When YSc3InN5 (R3m) (+0.75% shear strain between [1-100] and [0001]) is calculated with GGA-PBEsol, the mean NN distance is 2.265 Å, the shortest In–neighbor distance in the first coordination shell is 2.289 Å and the maximum distance from In to its first-shell neighbors is 2.336 Å.
We ran r²SCAN on Ba$_{3}$HfSn$_{2}$O$_{9}$ (Cmmm) and found that its crystal density is 7.557 g/cc, its mean NN distance is 2.238 Å, its lattice parameter along the a axis is 5.854 Å, its cell parameter along the b axis is 17.56 Å, its lattice constant c is 4.155 Å and its Sn-site bond length averaged over the 6 nearest neighbours is 2.072 Å.
We ran r²SCAN+rVV10 on GaB3N4 (C2/m) and found that its theoretical E$_{g}$^dir is 2.197 eV.
When Ga$_{5}$AlP$_{4}$As$_{2}$ (P3m1) (+1.6% strain along the [11$\bar{2}$0] axis, no transverse cell relaxation) is calculated with GFN1-xTB (tight binding), the strain energy is 1.563 meV atom⁻¹ and the stress along the uniaxial loading direction (positive for tension) is 1.337 GPa.
We ran GGA-PBE on WC-type NbN and found that its elastic stiffness c33 is 763.1 GPa, its elastic stiffness c44 is 215.0 GPa, its polycrystalline Poisson's ratio ν (Hill average) is 0.223, its longitudinal wave velocity of the polycrystalline aggregate is 8.592 km s⁻¹, its shear sound speed (polycrystalline) is 5.132 km s⁻¹ and its Debye temperature (elastic) is 762.0 K. Experiment gives NbN (hexagonal epsilon-NbN, P63/mmc) a Poisson's ratio of 0.272 (ceramic, 300 K, ultrasonic interferometry), a longitudinal speed of sound of 8.77 km/s (ceramic, 300 K, ultrasonic interferometry), a transverse speed of sound of 4.91 km/s (ceramic, 300 K, ultrasonic interferometry) and a Debye temperature of 738 K (ceramic, 300 K, from elastic constants, ultrasonic interferometry).
We ran PBE+SOC on dhcp Cu and found that its DOS near E$_{F}$ (about ±0.2 eV) is 0.317 states/eV per atom and its mean magnitude of the group velocity on the Fermi surface is 10.22 10⁵ m/s.
We ran GGA-PBEsol on SrTiO$_{3}$ (P4/mbm) ((110) biaxial strain, ε = +1.6%) and found that its atomic volume is 12.1 Å^3/atom. As measured, unstrained SrTiO3 (Pm-3m) has a volume of 11.85 Å³/atom (diffraction).
When Hf$_{3}$ZrO$_{8}$ (P$\bar{4}$2m) ((001) biaxial strain, ε = -2.25%) is calculated with r²SCAN, the electron band mass is 1.08 m₀.